According to LDA, BaHgO2 (R-3m) (-1% biaxial strain in the (0001) plane) has a calculated band-gap energy of 2.21 eV.

At the PBEsol level, W2Mo (P-3m1) shows a volume per atom of 15.6 A^3/atom.

When LiIrGa2 (Fm-3m) at ambient pressure is measured, the band gap is 0 eV (a metal, no gap). According to LDA, LiIrGa2 (Fm-3m) (at 3 GPa) has a calculated band-gap energy of 0.00 eV.

According to PET-OMat-S (machine-learned potential), TaW2 (P-3m1) has an E_f of -0.08 eV/atom.

According to r2SCAN, HfVWC2 (R3m) has a ρλ figure of merit for basal-plane transport of 15.78 10⁻¹⁶ Ω m², a c-axis resistivity–mean free path product of 15.67 10⁻¹⁶ Ω m², a polycrystalline Poisson's ratio ν (Hill average) of 0.240, a polycrystalline P-wave velocity of 6.169 km s⁻¹, a transverse sound velocity v_t of the polycrystalline aggregate of 3.606 km s⁻¹ and an elastic Debye temperature θ_D of 519.8 K.

At the r2SCAN level, VFe2In (Fm-3m) (in the VFe2Al lattice) shows a total magnetic moment per atom of 0.00 μB per atom.

In the lab, SrF2 (Fm-3m) shows a volume of 15.54 Å³/atom (diffraction). According to LDA, fluorite-type SrF2 has a volume per atom of 15.3 A^3/atom.

According to PBEsol, TiWAl6 (P4/mmm) has a DOS near E_F (about ±0.2 eV) of 0.349 states/eV per atom, a Voigt–Reuss–Hill shear modulus of 97.50 GPa, an E_VRH of 234.8 GPa, an elastic stiffness constant C11 of 222.9 GPa, an elastic stiffness constant C12 of 121.3 GPa and an elastic stiffness constant C13 of 56.17 GPa.

According to WC, Mo has a DOS near E_F (about ±0.4 eV) of 0.650 states/eV per atom.

At the PET-OMAD-S (machine-learned potential) level, defect chalcopyrite HgGa2Se4 shows an elastic stiffness constant C44 of 28.04 GPa, a polycrystalline Poisson's ratio ν (Hill average) of 0.266, a polycrystalline P-wave velocity of 3.144 km s⁻¹, a transverse sound velocity v_t of the polycrystalline aggregate of 1.776 km s⁻¹ and an elastic Debye temperature θ_D of 200.3 K.

Experiment gives unstrained Ca3PCl3 (Pm-3m) a volume of 26.22 Å³/atom (diffraction). According to PBEsol, Ca3PCl3 (Pm-3m) (-1.5% biaxial strain in the (001) plane) has a volume per atom of 24.8 A^3/atom.

According to LDA, InAl3P4 (I-42m) has an E_f of -0.51 eV/atom.

At the PBE level, MgZn2S3 (I-4m2) shows an E_f of -1.02 eV/atom.

At the r2SCAN level, rock-salt NbC (Fm-3m) (uniaxial [001] strain of +0.75%) shows a ρλ figure of merit for basal-plane transport of 7.170 10⁻¹⁶ Ω m², a c-axis resistivity–mean free path product of 7.208 10⁻¹⁶ Ω m², a total energy per atom referenced to zero strain of 1.156 meV per atom and an axial stress under uniaxial loading (tensile positive) of 4.436 GPa.

According to PBEsol, L21 HfRh2In (remark: without LO-TO splitting) has a top zone-centre optical mode of 182 cm^-1.

Experimentally, In (face-centred tetragonal, I4/mmm) has a density of 7.3 g/cm³ (293.2 K). At the PBEsol level, In (Im-3m) shows a lattice parameter along the a axis of 3.727 Å, a calculated density of 7.363 g/cm3, a mean distance to the closest neighbouring atom of 3.228 Å and a mean In–neighbor distance (8 nearest neighbors) of 3.228 Å.